Q: What does PET-OMat-S (machine-learned potential) give for Ag2CuIn (space group P4/mmm, tetragonal)?
A: The formation energy from the elements is 0.02 eV atom⁻¹.

Q: What does HSE06 give for Pb2AlNbO6 (space group Fm-3m)?
A: The crystal density is 8.732 g/cm3, the mean nearest-neighbour (NN) spacing is 2.103 Å, the unit-cell parameter a is 7.827 Å and the mean bond length at the Pb site for 12-fold coordination is 2.767 Å.

Task: estimate the PBEsol result for Sc2O3 (space group R-3).
Answer: volume 12.2 Å^3/atom
In experiments on Sc2O3 (Ia-3), the volume is 11.92 Å³/atom (diffraction).

Q: What does vdW-DF2 give for Na2YSbO4 (space group P2/m, monoclinic) (remark: without LO-TO splitting)?
A: The ω_max(Γ) is 458 cm-1.

Q: What does HSE06 give for Li2NaInCl6 (space group R3, rhombohedral) (-2.4% biaxial (10-10) strain at constant perpendicular cell length) (remark: without LO-TO splitting)?
A: The ω_max(Γ) is 293 cm-1.

Task: estimate the r2SCAN result for Cd2Zn2S3Se (space group Cmm2) (+1.2% uniaxial strain along [010]).
Answer: theoretical E_g^dir 1.656 eV

Q: What does PBEsol+D3(BJ) give for AgCu2I4 (space group P-42m, tetragonal) (+1.2% isotropic strain within the (001) plane) (remark: doubtful: the average over energy may be far from the value at the Fermi level itself, and can even change the other way)?
A: The N(E) within ~0.2 eV of E_F is 0.837 states/eV per atom.

Task: estimate the PBEsol result for Mg2PtCu (space group Fm-3m, cubic) (remark: without LO-TO splitting).
Answer: ω_max(Γ) 305 cm-1

Q: What does LMBJ give for BeZnTe2 (space group Pmc2_1, orthorhombic)?
A: The theoretical E_g is 2.41 eV.

Q: What does PBEsol give for PtSi2 (space group Pnnm, orthorhombic)?
A: The N(E) within ~0.2 eV of E_F is 0.327 states/eV per atom, the Drude ħω_p (rms average over x, y and z) is 4.124 eV and the (ρλ)_avg over directions is 17.01 10⁻¹⁶ Ω m².

Q: What does BEEF-vdW give for Pt2S3Te (space group P3m1, trigonal) (remark: doubtful: it relaxed to a cell whose proportions differ from the given one's by over 8%)?
A: The lowest zone-center optical phonon frequency (negative if imaginary) is 16.02 cm-1.

Task: estimate the evGW0@PBEsol result for AgBSnO4 (space group I-4).
Answer: theoretical E_g 2.77 eV

Q: What does LDA give for 1T-VSe2 (+0.8% isotropic strain within the (0001) plane)?
A: The lowest zone-center optical phonon frequency (negative if imaginary) is 152.7 cm-1.

Q: What does HISS give for MgSbSe2I (space group C2/m) (-1.6% uniaxial strain along [100])?
A: The theoretical E_g^dir is 2.158 eV.

Task: estimate the SG4 result for In2AlP2As (space group I-4m2, tetragonal).
Answer: volume 24.3 Å^3/atom

Q: What does PBEsol give for LuRh3B2 (space group P6/mmm, hexagonal)?
A: The volume is 12.7 Å^3/atom.